First-principles data

formula, space group, system, theory, remark, result, expt.
BaSbH, P1, +3% (010) biaxial strain, PBEsol, -, a-axis lattice constant 5.525 Å; unit-cell parameter b 5.381 Å; c-axis length 6.736 Å; calculated density 5.018 g cm⁻³; avg. NN distance rNN 2.146 Å; minimum first-shell distance around Sb 2.660 Å, -
Ti3Fe2Pd intermetallic, P4/mmm, -, r²SCAN, -, a-axis lattice constant 2.891 Å; c-axis length 9.808 Å; calculated density 7.326 g cm⁻³; avg. NN distance rNN 2.576 Å, -
zinc sulfide (ZnS), P6_3mc, at 10 GPa, HSE06, -, a-axis lattice constant 3.698 Å; c-axis length 42.32 Å; calculated density 4.518 g cm⁻³; avg. NN distance rNN 2.265 Å; minimum first-shell distance around Zn 2.265 Å; maximum first-shell bond length around zinc 2.270 Å, ZnS (phase not stated) at ambient pressure: density = 4.102 g/cm³
C14H14N4O4, P-1, at 2 GPa, r2SCAN+D3(BJ), -, a-axis lattice constant 4.541 Å; unit-cell parameter b 8.252 Å; c-axis length 8.523 Å; calculated density 1.691 g cm⁻³; avg. NN distance rNN 1.135 Å; minimum first-shell distance around O 1.052 Å, -
Mg2GeSiO6, Cc, uniaxially strained by -1.2% along [001], r²SCAN, -, a-axis lattice constant 9.504 Å; unit-cell parameter b 8.920 Å; c-axis length 5.014 Å; calculated density 3.914 g cm⁻³; avg. NN distance rNN 1.743 Å; minimum first-shell distance around Mg 1.987 Å, -
hafnium niobium carbide (Hf5NbC3), P31m, -, r²SCAN, -, a-axis lattice constant 5.631 Å; c-axis length 5.241 Å; calculated density 11.79 g cm⁻³; avg. NN distance rNN 2.245 Å, -
barium scandium oxide (Ba2Sc2O5), Pbam, at 4 GPa, HSE06, -, a-axis lattice constant 5.893 Å; unit-cell parameter b 11.66 Å; c-axis length 3.952 Å; calculated density 5.437 g cm⁻³; avg. NN distance rNN 2.150 Å; minimum first-shell distance around Ba 2.651 Å, -
W4Cr9, R-3m, -1.6% biaxial strain in the (0001) plane, r²SCAN, -, a-axis lattice constant 4.645 Å; c-axis length 26.33 Å; calculated density 12.18 g cm⁻³; avg. NN distance rNN 2.430 Å; minimum first-shell distance around W 2.682 Å; maximum first-shell bond length around tungsten 2.916 Å, -
C10H16N2O3S4, C2/c, -, r2SCAN+D3(BJ), -, a-axis lattice constant 25.02 Å; c-axis length 14.80 Å; calculated density 1.582 g cm⁻³; avg. NN distance rNN 1.202 Å; β (conventional cell) 104.2 °, -
cubic GaLaO3, -, -, HSE06, -, a-axis lattice constant 3.873 Å; calculated density 7.334 g cm⁻³; avg. NN distance rNN 2.097 Å, "GaLaO3 (perovskite, Pnma): density = 7.208 g/cm³ (from unit-cell volume)"
VReSe3Te, Pm, -3% biaxial strain in the (001) plane, r2SCAN+D3(BJ), -, a-axis lattice constant 5.798 Å; unit-cell parameter b 3.185 Å; c-axis length 6.772 Å; calculated density 7.989 g cm⁻³; avg. NN distance rNN 2.497 Å; minimum first-shell distance around Se 2.423 Å, -
ordered Ga0.5Al0.5Bi, Pmm2, -, r²SCAN, -, a-axis lattice constant 4.509 Å; unit-cell parameter b 4.509 Å; c-axis length 18.98 Å; calculated density 6.644 g cm⁻³; avg. NN distance rNN 2.753 Å; minimum first-shell distance around Ga 2.750 Å, -
P3Cl14Br, I4/m, -, HSE06, -, a-axis lattice constant 9.031 Å; c-axis length 12.58 Å; calculated density 2.166 g cm⁻³; avg. NN distance rNN 2.111 Å, -
Pt3Ir2Co5 intermetallic, P3m1, +1.5% (0001) biaxial strain, r²SCAN, -, a-axis lattice constant 2.717 Å; c-axis length 21.02 Å; calculated density 15.63 g cm⁻³; avg. NN distance rNN 2.541 Å; minimum first-shell distance around Ir 2.600 Å; maximum first-shell bond length around iridium 2.816 Å, -
Ta5Mo intermetallic, Cmmm, -, r²SCAN, -, a-axis lattice constant 4.642 Å; unit-cell parameter b 13.98 Å; c-axis length 3.264 Å; calculated density 15.68 g cm⁻³; avg. NN distance rNN 2.803 Å; minimum first-shell distance around Mo 2.766 Å, -
C12H4I4Se2S4, P-1, at 2 GPa, r2SCAN+rVV10, -, a-axis lattice constant 7.049 Å; unit-cell parameter b 8.113 Å; c-axis length 8.644 Å; calculated density 3.757 g cm⁻³; avg. NN distance rNN 1.493 Å; minimum first-shell distance around S 1.708 Å, -
La2Pd4GaAl3 intermetallic, P-4m2, uniaxially strained by -1.2% along [001], r²SCAN, -, a-axis lattice constant 4.473 Å; c-axis length 9.827 Å; calculated density 7.212 g cm⁻³; avg. NN distance rNN 2.673 Å; minimum first-shell distance around Pd 2.481 Å; maximum first-shell bond length around palladium 2.566 Å, -
Hg2Mg3SSe4, R3m, -, HSE06, -, a-axis lattice constant 4.241 Å; c-axis length 51.66 Å; calculated density 5.088 g cm⁻³; avg. NN distance rNN 2.564 Å; minimum first-shell distance around S 2.447 Å; maximum first-shell bond length around sulfur 2.582 Å, -
GaZnCo2Pt2Hf2, P-4m2, -, PBEsol, -, a-axis lattice constant 4.407 Å; c-axis length 6.120 Å; calculated density 13.97 g cm⁻³; avg. NN distance rNN 2.680 Å; minimum first-shell distance around Hf 2.679 Å; maximum first-shell bond length around hafnium 2.687 Å, -
CoSeS, Pmn2_1, non-spin-polarized, PBEsol, -, a-axis lattice constant 3.494 Å; unit-cell parameter b 4.655 Å; c-axis length 5.554 Å; calculated density 6.250 g cm⁻³; avg. NN distance rNN 2.272 Å, -
AgZnBi intermetallic, C2/m, +2.4% (010) biaxial strain, r²SCAN, -, a-axis lattice constant 8.307 Å; unit-cell parameter b 4.511 Å; c-axis length 8.334 Å; calculated density 9.027 g cm⁻³; avg. NN distance rNN 2.745 Å; minimum first-shell distance around Bi 2.865 Å, -
molybdenum cobalt nickel silicide (Mo3Co2NiSi3), P3m1, uniaxially strained by +2% along [1-100], r²SCAN, -, a-axis lattice constant 3.841 Å; c-axis length 10.15 Å; calculated density 7.141 g cm⁻³; avg. NN distance rNN 2.341 Å; minimum first-shell distance around Si 2.257 Å; maximum first-shell bond length around silicon 2.870 Å, -
VMnPd6 intermetallic, P4/mmm, at 10 GPa, PBEsol, -, a-axis lattice constant 3.785 Å; c-axis length 7.573 Å; calculated density 11.39 g cm⁻³; avg. NN distance rNN 2.654 Å; average of the 12 shortest interatomic distances from the V site 2.657 Å, -
α-SnO, P4/nmm, uniaxially strained by -1.2% along [110], r2SCAN+D3(BJ), -, a-axis lattice constant 3.773 Å; c-axis length 4.806 Å; calculated density 6.540 g cm⁻³; avg. NN distance rNN 2.211 Å; minimum first-shell distance around O 2.211 Å; maximum first-shell bond length around oxygen 2.211 Å, "unstrained SnO (P4/nmm): a = 3.799, c = 4.841 Å (diffraction), density = 6.45 g/cm³ (given as specific gravity)"
rock-salt GeSe, Fm-3m, at 2 GPa, r2SCAN+rVV10, -, a-axis lattice constant 5.538 Å; calculated density 5.928 g cm⁻³; avg. NN distance rNN 2.769 Å; average of the 6 shortest interatomic distances from the Se site 2.769 Å, "GeSe (high-temperature cubic B1, Fm-3m) at ambient pressure: a = 5.73 Å; GeSe (orthorhombic, Pnma) at ambient pressure: density = 5.52 g/cm³"
NpNi2Ge2, I4/mmm, -, PBEsol, not the ground state, a-axis lattice constant 3.985 Å, -
ordered Sn0.5Si0.5O2, P312, +3% (0001) biaxial strain, r²SCAN, -, a-axis lattice constant 5.458 Å; c-axis length 18.84 Å; calculated density 2.880 g cm⁻³; avg. NN distance rNN 1.764 Å; minimum first-shell distance around Si 1.603 Å; maximum first-shell bond length around silicon 1.647 Å, -
Co2Ag3Al2 intermetallic, C2/m, -1.6% (001) biaxial strain, r²SCAN, -, a-axis lattice constant 8.825 Å; unit-cell parameter b 2.803 Å; c-axis length 8.033 Å; calculated density 8.288 g cm⁻³; avg. NN distance rNN 2.516 Å; minimum first-shell distance around Ag 2.640 Å, -
CrPd9Ag2 intermetallic, P4/mmm, non-spin-polarized, r²SCAN, -, a-axis lattice constant 3.915 Å; c-axis length 11.76 Å; calculated density 11.29 g cm⁻³; avg. NN distance rNN 2.719 Å, -
Rb3NiO2, P42/mnm, no spin, r²SCAN, -, a-axis lattice constant 6.287 Å; c-axis length 7.288 Å; calculated density 4.001 g cm⁻³; avg. NN distance rNN 2.296 Å, -
Cs2AuBi intermetallic, Cmcm, +3% (100) biaxial strain, HSE06, -, a-axis lattice constant 11.81 Å; unit-cell parameter b 8.352 Å; c-axis length 7.719 Å; calculated density 5.861 g cm⁻³; avg. NN distance rNN 3.281 Å; minimum first-shell distance around Bi 2.760 Å, -
niobium nickel silicide (NbNiSi3), Cmmm, uniaxially strained by -0.8% along [001], r²SCAN, -, a-axis lattice constant 3.833 Å; unit-cell parameter b 20.25 Å; c-axis length 3.654 Å; calculated density 5.524 g cm⁻³; avg. NN distance rNN 2.275 Å; minimum first-shell distance around Nb 2.706 Å, -